1. Fe3Rh4Si (No. 139): HISS density of states within about 0.4 eV of the Fermi level 0.197 states/eV per atom, largest spin moment on one atom 3.827 μB
2. CuWS4 (No. 13), at 2 GPa: WC density of states within about 0.4 eV of the Fermi level 0.500 states/eV per atom
3. NbMoSe4 (P-3m1): TM density of states within about 0.4 eV of the Fermi level 0.394 states/eV per atom
4. Ba6NiCu (No. 163): DFT-LDA density of states within about 0.4 eV of the Fermi level 0.952 states/eV per atom
5. Y2Mo2O7 pyrochlore, -1% biaxial strain in the (001) plane: DFT (PBEsol) density of states within about 0.4 eV of the Fermi level 0.312 states/eV per atom, spin polarisation near the Fermi level 77.70 %, largest spin moment on one atom 1.680 μB, energy relative to the unstrained cell 2.794 meV/atom, mean in-plane stress, positive in tension -3.446 GPa
6. Sr3V2Se7 (No. 139): BEEF-vdW density of states within about 0.4 eV of the Fermi level 0.597 states/eV per atom, spin polarisation near the Fermi level 68.57 %, largest spin moment on one atom 1.241 μB
7. Mo4Ru2NiAl9 (No. 99): revTPSS density of states within about 0.4 eV of the Fermi level 0.501 states/eV per atom
8. SrPbSi (Pnma): r2SCAN meta-GGA density of states within about 0.4 eV of the Fermi level 0.484 states/eV per atom
9. W5Te8 (No. 12): r2SCAN meta-GGA density of states within about 0.4 eV of the Fermi level 0.519 states/eV per atom
10. Mn3Pt12Cu (P4/mmm): LDA (VWN) density of states within about 0.4 eV of the Fermi level 0.933 states/eV per atom, spin polarisation near the Fermi level 22.64 %, largest spin moment on one atom 3.732 μB
11. La5Cd2Sn (No. 140): SCAN+rVV10 density of states within about 0.4 eV of the Fermi level 1.146 states/eV per atom
12. H2VO3 (No. 15), no spin: r2SCAN+D3(BJ) density of states within about 0.4 eV of the Fermi level 0.314 states/eV per atom, energy relative to the ferromagnetic start 438.6 meV per V atom
13. InGa2Sb3As6 (P3m1): r2SCAN-L density of states within about 0.4 eV of the Fermi level 0.319 states/eV per atom
14. Ta3ReS6Se2 (No. 44), +3% biaxial strain in the (010) plane: r2SCAN meta-GGA density of states within about 0.4 eV of the Fermi level 0.384 states/eV per atom
15. InGa6N4As3 (R3m), +0.5% biaxial strain in the (0001) plane: HSE06 hybrid DFT density of states within about 0.4 eV of the Fermi level 0.070 states/eV per atom, energy relative to the unstrained cell 0.546 meV/atom, mean in-plane stress, positive in tension 1.077 GPa
16. La4Ni4Ge2AsP (No. 44): vdW-DF3-opt1 density of states within about 0.4 eV of the Fermi level 0.708 states/eV per atom
17. Ta2Nb2MoP5 (No. 187), -0.75% uniaxial strain along [11-20]: BEEF-vdW density of states within about 0.4 eV of the Fermi level 0.313 states/eV per atom
18. NiVO4 (Imma), -2.4% biaxial strain in the (001) plane: GAM density of states within about 0.4 eV of the Fermi level 0.408 states/eV per atom, spin polarisation near the Fermi level -22.90 %, largest spin moment on one atom 0.711 μB
19. VHf3S4Te4 (P3m1): r2SCAN meta-GGA (remark: doubtful: the cell's symmetry or starting geometry may have kept it from a lower structure) density of states within about 0.4 eV of the Fermi level 0.322 states/eV per atom, spin polarisation near the Fermi level 39.38 %, largest spin moment on one atom 1.580 μB
20. InAl2NAs2 (No. 156): DFT (PBEsol) density of states within about 0.4 eV of the Fermi level 0.163 states/eV per atom
21. TaW3Mo4Ru4Pt4 (No. 71), -3% biaxial strain in the (001) plane: r2SCAN meta-GGA density of states within about 0.4 eV of the Fermi level 0.629 states/eV per atom, mean in-plane stress, positive in tension -16.97 GPa
22. FeNi7B4 (No. 35): PBEsol+SOC density of states within about 0.4 eV of the Fermi level 0.712 states/eV per atom, largest spin moment on one atom 1.787 μB, largest orbital moment on one atom, in size 0.027 μB
23. lacunar spinel Nb4GaS8, at 2 GPa: TM density of states within about 0.4 eV of the Fermi level 0.489 states/eV per atom
24. MnAl6 (No. 63): HSE06 hybrid DFT density of states within about 0.4 eV of the Fermi level 0.217 states/eV per atom
25. Sc3In3SnSe8 (No. 166), at 2 GPa: HSE06 hybrid DFT density of states within about 0.4 eV of the Fermi level 0.135 states/eV per atom
26. CuCoC4N4Se4 (I-4): DFT (PBEsol) density of states within about 0.4 eV of the Fermi level 0.468 states/eV per atom, spin polarisation near the Fermi level -23.20 %, largest spin moment on one atom 2.339 μB
27. Sn4BiAs2 (No. 1): BEEF-vdW density of states within about 0.4 eV of the Fermi level 0.285 states/eV per atom
28. TiNbRh6In4 (Cmmm): DFT (PBEsol) (remark: doubtful: it relaxed to a cell whose proportions differ from the given one's by over 8%) density of states within about 0.4 eV of the Fermi level 0.679 states/eV per atom, energy relative to the I4/mmm order -1.384 meV/atom
29. Pd8Zn2Bi (No. 12): r2SCAN meta-GGA density of states within about 0.4 eV of the Fermi level 0.453 states/eV per atom
30. PbTa5C3Ge3 (No. 156): r2SCAN meta-GGA density of states within about 0.4 eV of the Fermi level 0.516 states/eV per atom
31. Cu2CrSe4 (No. 40): r2SCAN+rVV10 density of states within about 0.4 eV of the Fermi level 0.573 states/eV per atom, spin polarisation near the Fermi level 28.70 %, largest spin moment on one atom 2.150 μB
32. 1:2 ordered perovskite Ba3CoNb2O9: DFT (PBEsol) density of states within about 0.4 eV of the Fermi level 0.226 states/eV per atom, spin polarisation near the Fermi level -96.55 %, largest spin moment on one atom 2.583 μB; vs expt.: ordered moment 1.02 μB (for Co, 0.244 K, neutron powder diffraction)